Calculated properties

CHGNet 0.3.0 (machine-learned potential) gives CaB6 (Pm-3m) a cell volume per atom of 10.1 Å^3/atom. In experiments on it, the volume is 10.17 Å³/atom (diffraction).
DFT-LDA predicts that InAlBi2 (P-4m2, no. 115) (+1.6% biaxial strain in the (001) plane) has a cell volume per atom of 34.6 Å^3/atom.
PBE+D3(BJ) predicts that NbW2MoS8 (P3m1, no. 156) has a cell volume per atom of 17.6 Å^3/atom.
DFT (PBEsol) predicts that Ce2CuS4 (I4/mmm, no. 139) has a cell volume per atom of 20.1 Å^3/atom.
r2SCAN meta-GGA gives TiMoCSi (R3m, no. 160) a cell volume per atom of 13.1 Å^3/atom.
DFT (PBEsol) gives Cs2CdPbBr6 (P4/mmm) (+3% biaxial strain in the (100) plane) a cell volume per atom of 38.8 Å^3/atom.
MACE-MPA-0 (machine-learned potential) gives Cs2FI (R-3m, no. 166) (at 4.5 GPa) a cell volume per atom of 33.5 Å^3/atom.
PET-OMAD-S (machine-learned potential) gives Sn3GeO8 (Cmmm) (-1% uniaxial strain along [010]) a cell volume per atom of 11.4 Å^3/atom.
PET-OMat-S (machine-learned potential) gives Li2Cr3TeO8 (R-3m, no. 166) a cell volume per atom of 11.4 Å^3/atom.
DFT (PBE) gives Mo2Ru2CP3 (P3m1, no. 156) a cell volume per atom of 13.3 Å^3/atom.
DFT (PBEsol) gives HfNbTi2O8 (P422, no. 89) a cell volume per atom of 10.1 Å^3/atom.
SevenNet-0 (machine-learned potential) gives MnFePd3Ni3 (P-4m2) (+1% uniaxial strain along [110]) a cell volume per atom of 13.1 Å^3/atom.